Calculated properties

With r2SCAN, we obtain for Ta in Im-3m, #229 (biaxial ε∥ = -1.5%, (001) plane) a basal-plane ρλ of 4.216 10⁻¹⁶ Ω m², a ρλ figure of merit for c-axis transport of 4.494 10⁻¹⁶ Ω m², a strain energy Es of 6.096 meV per atom and a half-trace of the in-plane stress tensor (compression negative) of -3.786 GPa.
When LiCl (Fm-3m) at ambient pressure is measured, the volume is 17.00 Å³/atom (diffraction). Calculations on rock salt LiCl in Fm-3m, #225 (under 4 GPa) with PBEsol yield a cell volume per atom of 14.9 A^3/atom.
With PBEsol, we obtain for LiAlGeO4 in I-4, #82 a low-frequency dielectric constant of 5.9.
Calculations on HfSiC2 in R3m, #160 (biaxial ε∥ = +2.4%, (0001) plane) with PBEsol yield a frequency of the lowest Γ-point optical mode (negative values denote imaginary frequencies) of 136.6 1/cm, an average lattice thermal conductivity at 300 K of 43.44 W/(m K), an in-plane (⊥ c) lattice thermal conductivity at 300 K of 54.35 W/(m K), a lattice thermal conductivity parallel to c (300 K) of 21.61 W/(m K) and an average lattice thermal conductivity of the isotopically pure crystal at 300 K of 45.14 W/(m K).
As measured, unstrained MgO (rock-salt, Fm-3m) has a band gap of 8.0 eV (approximate value). Calculations on MgO in Fm-3m, #225 (sheared by +6.75% between the [001] and [110] axes) with r2SCAN+rVV10 yield a calculated Eg (direct) of 5.435 eV.
With SCAN, we obtain for TaRuNiAl in P4mm, #99 a D(E) averaged from about 0.2 eV below to about 0.2 eV above EF of 0.777 states/eV per atom, a ⟨vF⟩ of 3.575 10⁵ m/s, a direction-averaged ωp of 4.721 eV, a basal-plane Drude plasma energy ħω_p of 4.780 eV, an ωp ∥ c of 4.601 eV and a direction-averaged ρλ of 9.108 10⁻¹⁶ Ω m².
Calculations on In2GaN3 in P-3m1, #164 with PBEsol yield a density of 8.205 g/cm³, an average nearest-neighbor distance ⟨dNN⟩ of 2.234 angstrom, an a of 3.189 angstrom, a unit-cell edge length c of 7.843 angstrom and a Ga-site bond length averaged over the 6 nearest neighbours of 2.176 angstrom.
Measurements on Zr (Im-3m) find a volume of 23.72 Å³/atom (diffraction). With EAM (force field), we obtain for face-centered cubic Zr a cell volume per atom of 23.3 A^3/atom.
Experiment gives unstrained Cs2SnCl6 (Fm-3m) an optical gap of 4.89 eV (powder, diffuse reflectance). Calculations on vacancy-ordered double perovskite Cs2SnCl6 in Fm-3m (+1% biaxial strain in the (001) plane) with HSE06@PBE yield a calculated bandgap energy of 4.03 eV.
Measurements on unstrained ZnS (zincblende, F-43m) find a hole mass of 0.59 m_e (300 K). Calculations on zinc blende ZnS in F-43m, #216 (biaxial ε∥ = +3%, (001) plane) with LDA yield a directionally averaged hole effective mass (harmonic mean) of 0.340 m0 and a strain energy Es of 9.045 meV per atom.
Measurements on unstrained GeTe (Fm-3m) find a volume of 27.16 Å³/atom (diffraction). Calculations on rhombohedral GeTe (biaxial ε∥ = +2%, (0001) plane) with PBEsol yield a cell volume per atom of 26.8 A^3/atom.
Calculations on TaRhW2 in P4/mmm with RPBE yield a ΔEf of 0.03 eV/atom.